- Ta6AlSb (Pm-3): PBE mean atomic volume 18.1 A^3/atom
- Ti5NbC3N3 (P3m1): MACE-MPA-0 (machine-learned potential) mean atomic volume 10.0 A^3/atom
- TiSi (Cmmm), -2% uniaxial strain along [100]: LDA mean atomic volume 13.7 A^3/atom
- ordered ZnS0.5Se0.5 (P3m1), at 1 GPa: PET-OMat-S+D3(BJ) (machine-learned potential) mean atomic volume 20.7 A^3/atom
- PrYO2F2 (R3m): SevenNet-0 (machine-learned potential) mean atomic volume 14.6 A^3/atom
- Cu2PdH2 (I4/mmm): SevenNet-0 (machine-learned potential) mean atomic volume 9.3 A^3/atom
- α-Cr2O3: PBEsol mean atomic volume 9.3 A^3/atom [lab value: volume 9.64 Å³/atom (diffraction)]
- ThCr2Si2 (I4/mmm), +2% biaxial strain in the (001) plane: PET-OMat-S (machine-learned potential) mean atomic volume 17.5 A^3/atom